DFT results

We ran v2-sregTM on Au3AsTe4 (I-42m) (biaxially strained by +0.75% in the (001) plane) and found that its theoretical Eg is 0.00 eV.
We ran LDA on CsRbHCl (R3m) (+1.6% biaxial strain in the (0001) plane, other dimensions held) and found that its strain-induced change in total energy is 1.635 meV/atom and its average in-plane stress (tensile positive) is 0.497 GPa.
We ran HSE06 on Y6In2O (Fm-3m) and found that its DOS near EF (about ±0.2 eV) is 0.721 states/eV per atom.
When TaCdN2 (P4/mmm) is calculated with GGA-PBEsol, the formation energy is -0.12 eV per atom.
When Pd4Ba4TeSe3 (Imm2) is calculated with HSE06, the theoretical Eg is 0.43 eV.
We ran BEEF-vdW on Sn2CdPbTe4 (P2/m) and found that its V/N is 33.6 Å³/atom.
When As2Te2Se (Immm) is calculated with MACE-MPA-0 (machine-learned potential), the bulk modulus K is 39 GPa.
When Ni3IrRu5 (P31m) is calculated with r²SCAN, the mass density is 12.60 g cm⁻³, the mean NN distance is 2.585 angstrom, the unit-cell parameter a is 4.586 angstrom, the lattice constant c is 6.322 angstrom and the mean bond length between the Ru site and its 12 nearest neighbours is 2.627 angstrom.
When NaSe (R3m) (lattice fixed to that of NaS) is calculated with HSE06, the theoretical smallest direct gap is 1.323 eV.
We ran GLLB-SC on CsO (Cmce) and found that its theoretical Eg is 5.09 eV.
When CsTe (Pbam) is calculated with r²SCAN, the bulk modulus K is 13 GPa.
We ran GGA-PBEsol on RuCuBi2O6 (R3) (at 2 GPa) (remark: not the ground state; doubtful) and found that its net magnetization is 0.25 μB per atom.
When CuNiCo (P4mm) is calculated with AM05, the DOS near EF (about ±0.2 eV) is 1.135 states/eV per atom, the spin polarization around the Fermi energy is -66.24 % and the largest single-site spin moment (m_max) is 1.671 μ_B.
We ran GGA-PBEsol on SrBaTe2 (R3m) and found that its min. optical phonon freq. at Γ (imag. as negative) is 75.02 cm^-1, its average high-frequency dielectric constant is 6.190, its Tr(κL)/3 at 300 K is 3.285 W/m-K, its lattice thermal conductivity κ⊥ (normal to c) at 300 K is 3.103 W/m-K, its lattice thermal conductivity in the c direction at 300 K is 3.647 W/m-K and its κl,avg (300 K, no isotope scattering) is 3.339 W/m-K.
We ran r²SCAN on Al3In2As3P2 (R3m) (biaxially strained by -0.5% in the (0001) plane) (remark: without LO-TO splitting) and found that its highest-frequency Γ mode without LO–TO splitting is 452 cm^-1.
We ran r²SCAN on AlTa (P6_3/mmc) and found that its bulk resistivity at room temperature is 14.0 uOhm cm. Experimentally, AlTa (phase not stated) has a resistivity of 27 μΩ cm.
When CeSnO4 (P4/mmm) (-1.5% biaxial strain in the (001) plane) is calculated with r²SCAN (remark: without LO-TO splitting), the highest-frequency Γ mode without LO–TO splitting is 629 cm^-1.
When ScCuMnGe2 (I-4m2) is calculated with PBEsol+DMFT, the largest paramagnetic-state d-shell local moment at long times is 2.656 μ_B and the largest instantaneous d-shell magnetic moment is 3.014 μ_B.
When In2Al5Sb7 (I-4m2) is calculated with GGA-PBEsol, the bulk modulus K is 50 GPa.
When InBAl3N5 (R3m) is calculated with r²SCAN, the ε(0) is 17.2.
When Au3SF2 (Immm) (uniaxially strained by +2.4% along [100]) is calculated with r2SCAN+D3(BJ) (remark: without LO-TO splitting), the highest-frequency Γ mode without LO–TO splitting is 353 cm^-1.
We ran r²SCAN on Cu2NiSiO4 (P2/m) and found that its effective mass of electrons is 0.73 m_e.
We ran HSE06 on NiZr3O (Cmcm) and found that its V/N is 15.9 Å³/atom.
When Be4Te3Se (Amm2) (+2% biaxial strain in the (010) plane) is calculated with HISS, the theoretical smallest direct gap is 2.716 eV, the strain-induced change in total energy is 6.055 meV/atom and the average in-plane stress (tensile positive) is 2.170 GPa.
When In2AuTi (P4/mmm) (uniaxially strained by -3.6% along [001], zero transverse strain) is calculated with HSE06, the theoretical Eg is 0.00 eV.
When GaAl4As5 (Imm2) is calculated with PET-OMat-S (machine-learned potential), the polycrystalline shear modulus in the Voigt-Reuss-Hill approximation is 40.03 GPa, the polycrystalline Young's modulus (Hill) is 99.69 GPa, the Voigt-Reuss-Hill Poisson ratio ν_VRH is 0.245, the Vickers hardness HV from an empirical formula is 6.044 GPa, the polycrystalline P-wave velocity is 5.525 km s⁻¹ and the transverse elastic wave velocity in the polycrystal is 3.209 km s⁻¹.
When hexagonal FeGe is calculated with HISS, the V/N is 15.8 Å³/atom. As measured, FeGe (P213) has a volume of 12.89 Å³/atom (diffraction).
We ran PBE0 on BaFr2Cl4 (I4/mmm) and found that its theoretical Eg is 6.33 eV.
We ran HSE06 on In2Zn2Lu3Y (I4mm) and found that its bulk modulus K is 64 GPa.
We ran r²SCAN on TlCdN3O6 (R3) and found that its unit-cell parameter a is 7.614 angstrom, its lattice constant c is 9.151 angstrom, its mass density is 4.931 g cm⁻³ and its mean NN distance is 1.511 angstrom. When it is measured, a = 7.622 Å (295 K, X-ray powder diffraction).
When Zn4W2TiSc5 (I4mm) is calculated with r²SCAN, the formation energy is -0.12 eV per atom.
We ran GGA-PBEsol on AlZn3Sr2 (Cm) and found that its formation energy is -0.22 eV per atom.